DFT results

Formula & Space group & System & Functional & Remark & Largest on-site spin moment [μ_B] & expt. \\
\hline
tetragonal Sr$_2$CoOsO$_6$ & - & (100) face, 5.5 Å slab & r²SCAN+rVV10 & - & 2.659 & - \\
MnSnSb$_2$O$_8$ & Cmmm & (010) face, 6.8 Å slab & HSE06 & not the ground state & 4.357 & - \\
Mg$_2$ZnNiO$_4$ & Cmmm & - & SCAN & not the ground state & 1.647 & - \\
UCoSn & P-62m & (10-10) surface, 6.0 Å film & PBEsol & doubtful: differences from other cells or methods may come from unequal k-meshes, smearings or other settings & 1.929 & - \\
CsSnGaF6 & P1 & neutral F vacancy (site 1 of 6), 27-atom cell & HISS & doubtful: differences from other cells or methods may come from unequal k-meshes, smearings or other settings & 0.109 & - \\
KUO$_3$ & Pm-3m & - & LDA+U & - & 0.847 & ordered moment = 0.2 μB (for U, low-temperature neutron powder diffraction) \\
CsRbVF$_2$Br$_4$ & I-4m2 & - & TASK & - & 1.131 & - \\
MoO$_2$ & Fm-3m & - & r²SCAN+D3(BJ)-ATM & - & 1.453 & - \\
BaCoF6 & R-3m & (11-20) surface, 10.9 Å film & MS0 & - & 3.444 & - \\
LiLa$_2$RuO$_6$ & C2/m & - & r2SCAN & not the ground state & 1.750 & LiLa2RuO6 (P21/c): ordered moment = 2.2 μB (powder, for Ru, neutron diffraction) \\
PbFCl-type NdSeF & - & - & PBEsol & - & 2.999 & - \\
LiFeHfTiO$_6$ & R3 & - & MS2 & - & 4.056 & - \\
VPt$_3$S$_2$Se$_6$ & Pm & isolated sheet, 1L & HSE12s & - & 1.393 & - \\
FeVP$_2$O$_8$F$_2$ & P-1 & - & r2SCAN & - & 4.212 & - \\
KFeMo2O8 & P-3m1 & (10-10) surface, 14.8 Å film & HSE06 & doubtful: two programs disagree under PBEsol & 4.215 & - \\
VOF3 & - & neutral O vacancy in a sheet, 40-atom cell & r2SCAN & doubtful: two programs disagree under PBEsol & 1.305 & - \\
MnPt$_3$O$_6$ & Cmmm & - & r²SCAN+rVV10 & not the ground state & 4.385 & - \\
MnTeMoO6 & P21212 & - & HSE06 & not the ground state & 4.591 & - \\
Mn$_2$PtPd & Pmmm & (110) face, 4.4 Å slab & PBEsol & not the ground state; doubtful: differences from other cells or methods may come from unequal k-meshes, smearings or other settings & 3.916 & - \\
MgNi$_2$AsO$_6$ & R3 & - & HSE06 & - & 1.609 & - \\
Sr2Cu2CoO2Se2 & I4/mmm & (100) surface, 7.8 Å film & HSE06 & - & 2.552 & - \\
BaNiO3 & P63mc & P substituting for Ni, 16.7% P & r2SCAN & doubtful: the cell may not be fully relaxed & 0.444 & - \\
barium lanthanum ruthenium oxide Ba2LaRuO6 & #225 & - & HISS & not the ground state & 2.009 & Ba2LaRuO6 (P-1): ordered moment = 1.96 μB (powder, for Ru, neutron diffraction) \\
WAlO4 & C2/m & Pb substituting for Al, 1 in 6 & r2SCAN & doubtful: two programs disagree under PBEsol & 0.487 & - \\
NaCrSe$_2$ & P-3m1 & - & PBEsol & - & 2.942 & NaCrSe2 (R-3m): ordered moment = 2.36 μB (for Cr, powder neutron diffraction) \\
UNCl & P4/nmm & (100) face, 3.8 Å slab & HSE06 & - & 1.598 & - \\
ilmenite FeTiO$_3$ & - & - & r2SCAN & - & 3.709 & ordered moment = 4 μB (ilmenite, for Fe) \\
BaMnPtO$_6$ & P312 & - & PBEsol & doubtful: the moment doesn't fit the electron count, so bands are partly filled on this k-mesh & 1.705 & - \\
zircon-type TmVO$_4$ & - & (100) face, 3.5 Å slab & r2SCAN & - & 1.865 & - \\
CaVO$_2$ & C2/m & - & r2SCAN & - & 2.290 & - \\
MoRuCoAl$_9$ & R3 & - & r²SCAN+rVV10 & - & 1.362 & - \\
Cs$_7$Fe$_4$F$_{15}$ & P2$_1$/c & - & r2SCAN & - & 3.550 & - \\